Computed values

Compound & Space group & System & experiment & Theory & Result \\
\hline
HfBeSi & P6̄m2 & - & - & r2SCAN+rVV10 & density 8.55 g/cm³; energy above competing phases -88 meV/atom; cohesive energy 5.83 eV/atom; states at Fermi level 0.09 per eV per atom \\
Lu2MoO6 & C2/c & temperature: 300 & - & HSE06 & lattice thermal conductivity along c at 300 K by the Boltzmann equation in HSE06 2.72 W/(m K) \\
ZnIn4SnN6 & P21 & - & - & r2SCAN+rVV10 & energy of formation -0.14 eV/atom \\
LiGaSi5As6 & P31m & - & - & HSE06 & theoretical band gap 1.28 eV \\
Zn2AuInSn2Te8 & P-4 & temperature: 600, bands: hse06, carriers: electrons, doping: 19 & - & strained cells' levels (r2SCAN, without spin-orbit coupling) & electrons' deformation potential 1.3 eV \\
orthorhombic beryllium silicon nitride & Pna2₁ & - & - & r²SCAN & electron-phonon coupling λ with 0.1 holes per atom in r2SCAN 0.60; logarithmic mean energy of the phonons that couple with 0.1 holes per atom in r2SCAN 51.2 meV; superconducting temperature by anisotropic theory with 0.1 holes per atom in r2SCAN 13.2 K; superconducting temperature with 0.1 holes per atom in r2SCAN 12.7 K \\
MnFe₂O₅ & Cmcm & - & - & PBEsol+DMFT at 600 K with no U on the anions, paramagnetic, at long wavelengths & long-wave refractive index by DMFT 2.48 \\
CsYTe2 & R-3m & - & - & HSE06 & net moment 0.00 μB/atom \\
BaIr₂BeB & I4mm & - & - & Meep, on r2SCAN & wire-grid extinction ratio at 248 nm 26.0 dB; wire-grid transmittance at 248 nm 45 % \\
ScHfRuIr & F-43m & - & - & r2SCAN, with independent particles & film's extinction coefficient k at 365 nm 1.97; film's refractive index n at 365 nm 3.40 \\
MgAl₂GeN₄ & I4̄2m & - & - & r²SCAN & net moment 0.00 μB/atom \\
yttrium orthovanadate & I4₁/amd & - & volume = 13.28 Å³/atom (diffraction) & r2SCAN+rVV10 & volume 13.2 Å³/atom \\